Simulation summary

PET-OMat-S (machine-learned potential) gives spinel tin nitride a mean atomic volume of 13.6 Å^3/atom.

As measured, GeTe (Fm-3m) has a volume of 27.16 Å³/atom (diffraction). PBE gives beta-germanium telluride a mean atomic volume of 27.3 Å^3/atom.

revPBE+D3(BJ) predicts that HgZnSTe [No. 160] has a mean atomic volume of 26.6 Å^3/atom.

In experiments on Sn (I41/amd), the volume is 27.05 Å³/atom (diffraction). r2SCAN predicts that hexagonal diamond tin has a mean atomic volume of 35.2 Å^3/atom.

PBEsol gives KNbH3 [Pm-3m] (-2% biaxial strain in the (111) plane) a mean atomic volume of 11.7 Å^3/atom.

PBEsol gives Y2Sc3GaN6 [P3m1] a mean atomic volume of 11.9 Å^3/atom.

Experiment gives CuInSe2 (I-42d) a volume of 24.30 Å³/atom (293 K, diffraction). SevenNet-l3i5 (machine-learned potential) predicts that alpha-copper indium diselenide has a mean atomic volume of 25.4 Å^3/atom.

GFN1-xTB (tight binding) gives SnSi$_{2}$Ge$_{3}$ [No. 119] ((001) biaxial strain, ε = +0.75%) a mean atomic volume of 24.7 Å^3/atom.

r2SCAN gives ZrSiN2O [P21] a mean atomic volume of 15.7 Å^3/atom.

BLYP predicts that NiAl7 [P-6m2] (+2.25% biaxial strain in the (0001) plane) has a mean atomic volume of 17.1 Å^3/atom.

MACE-MPA-0 (machine-learned potential) predicts that Pb$_{3}$H$_{5}$Br [No. 36] (at 4.5 GPa) has a mean atomic volume of 16.2 Å^3/atom.

SevenNet-0 (machine-learned potential) predicts that WMo$_{3}$C$_{4}$ [No. 25] ((001) biaxial strain, ε = +2.4%) has a mean atomic volume of 10.7 Å^3/atom.